Computed values

At the DFT (r2SCAN) level, HfZrNb2N4 (space group P-6m2) (remark: without LO-TO splitting) shows a highest phonon wavenumber at q = 0 (without LO–TO splitting) of 643 1/cm.

At the GFN1-xTB (tight binding) level, Ru (pressure: 6 GPa) (remark: without LO-TO splitting) shows a highest phonon wavenumber at q = 0 (without LO–TO splitting) of 222 1/cm.

According to DFT-PBEsol, Ge2Si (space group I4_1/amd) (remark: without LO-TO splitting) has a highest phonon wavenumber at q = 0 (without LO–TO splitting) of 398 1/cm.

According to DFT-PBEsol, α-LiGaO2 (space group R-3m) (remark: without LO-TO splitting) has a highest phonon wavenumber at q = 0 (without LO–TO splitting) of 565 1/cm.

At the DFT-PBEsol level, TaW2Ti (space group Pmmm) (remark: without LO-TO splitting) shows a highest phonon wavenumber at q = 0 (without LO–TO splitting) of 283 1/cm.

According to PET-OMAD-S (machine-learned potential), ScCuS2 (space group P3m1) (remark: without LO-TO splitting) has a highest phonon wavenumber at q = 0 (without LO–TO splitting) of 373 1/cm.

According to DFT-PBEsol, OsSb2 (space group Pnnm) (remark: without LO-TO splitting) has a highest phonon wavenumber at q = 0 (without LO–TO splitting) of 234 1/cm.

At the DFT-PBEsol level, RbLuS2 (space group R-3m) (remark: without LO-TO splitting) shows a highest phonon wavenumber at q = 0 (without LO–TO splitting) of 280 1/cm.

At the DFT-PBEsol level, ReSTe (space group F-43m) (remark: without LO-TO splitting) shows a highest phonon wavenumber at q = 0 (without LO–TO splitting) of 448 1/cm.

At the CHGNet 0.3.0 (machine-learned potential) level, TiCl2 (space group Fm-3m) (remark: without LO-TO splitting) shows a highest phonon wavenumber at q = 0 (without LO–TO splitting) of 228 1/cm.

According to DFT-PBE, perovskite KMgF3 (remark: without LO-TO splitting) has a highest phonon wavenumber at q = 0 (without LO–TO splitting) of 428 1/cm. Experiment gives it a highest zone-centre phonon of 457 cm⁻¹ (at room temperature, by far-infrared reflectivity, on a single crystal).

According to PET-OMat-S (machine-learned potential), Hf2ZrCN2 (space group P3m1) (remark: without LO-TO splitting) has a highest phonon wavenumber at q = 0 (without LO–TO splitting) of 598 1/cm.